We ran DFT (PBE) on a 2D form of Nb₂TaS₆ and found that its E_vac − EF is 5.39 eV.

When NbCu₃Se₃S in R3m is calculated with PBE+D3(BJ)-ATM, the reciprocal of the direction-averaged inverse hole effective mass is 0.581 m_e.

We ran rev-vdW-DF2 on As in Pm3̄m and found that its average Fermi velocity is 16.48 10⁵ m/s.

When PbZnPAs in P3m1 is calculated with PBEsol+D3(BJ), the calculated band gap is 0.00 eV.

We ran AM05 on 2H-SiC (started as wurtzite) and found that its volume is 10.3 Å³/atom. In experiments on it, the volume is 10.34 Å³/atom (diffraction).

We ran GW (G0W0 from PBE) on ordered AlP₀.₅As₀.₅ in P3m1 (+2% biaxial strain in the (0001) plane) and found that its calculated band gap is 2.25 eV.

We ran MACE-MPA-0 (machine-learned potential) on Ga₂TaSc in Pmmm and found that its B0 is 122 GPa.

When TaNb3Se6 in Pm is calculated with DFT (PBEsol), the density of states N(E) averaged over approximately EF ± 0.2 eV is 0.422 states/eV per atom.